DFT results

Co₂Ge₂Lu in I4/mmm by HSE06 -> volume 15 Å³/atom
Zr2MoAu in Fm-3m, +3% biaxial strain in the (001) plane by r2SCAN+D3(BJ)-ATM+SOC -> volume 19 Å³/atom
Zr4AgAl3 in Pmmm by PET-OMAD-S (machine-learned potential) -> volume 19 Å³/atom
As₂BeCs₄ in R3̄m by PBEsol -> volume 41 Å³/atom
B₇NP₆ in R3 by GFN1-xTB (tight binding) -> volume 11 Å³/atom
Co₃GaSc₂ in R3̄m, at 2.5 GPa by r2SCAN+SOC -> volume 14 Å³/atom
rock salt OSr in Fm3̄m by WC -> volume 17 Å³/atom; vs experiment: volume 17.19 Å³/atom (298 K, diffraction)
BaYSe2F in P4/mmm, -1% biaxial strain in the (001) plane by PET-MAD-S 1.6 (machine-learned potential) -> volume 27 Å³/atom
Ga₂Se₂Te in I4₁md, -1% uniaxial strain along [001] by HSE06 -> volume 29 Å³/atom; vs experiment: unstrained Ga2Se2Te (I41md): volume 28.26 Å³/atom (diffraction)
F₆MnRb₂V in Fm3̄m by SCAN+rVV10 -> volume 15 Å³/atom
Ta4RuCo in I422 by r²SCAN -> volume 16 Å³/atom
rock-salt BaO in Fm-3m, at 2 GPa by PET-OMat-S (machine-learned potential) -> volume 22 Å³/atom
CuLaP₂ in I4̄m2 by LDA -> volume 18 Å³/atom
LaPt₂Zn₃ in P6/mmm by PBEsol -> volume 18 Å³/atom
ordered Sn₀.₅Ge₀.₂₅Si₀.₂₅ in Fmm2, -0.5% biaxial strain in the (100) plane by r²SCAN -> volume 29 Å³/atom
Gd₃OSc in Pm3̄m by AM05+U (remark: not the ground state) -> volume 23 Å³/atom
Cl₃MnNa in R3̄ by LDA -> volume 21 Å³/atom; vs experiment: volume 23.36 Å³/atom (diffraction)
Pb₃Te₅Zn₂ in I4̄m2 by r²SCAN -> volume 39 Å³/atom
HgSe₂Sn in P4/mmm by r²SCAN -> volume 25 Å³/atom
Sc3P2Se in Immm by AM05 -> volume 19 Å³/atom
L12 TiPd3 in Pm-3m by HSE06 -> volume 15 Å³/atom; vs experiment: volume 13.94 Å³/atom (diffraction)
CoGaOsTi in F4̄3m by PBEsol -> volume 13 Å³/atom
CaNi₃ in R3̄m by SevenNet-0 (machine-learned potential) -> volume 17 Å³/atom
NbTe₄ in P4/mcc by PET-MAD-S 1.6 (machine-learned potential) -> volume 30 Å³/atom; vs experiment: volume 28.88 Å³/atom (diffraction)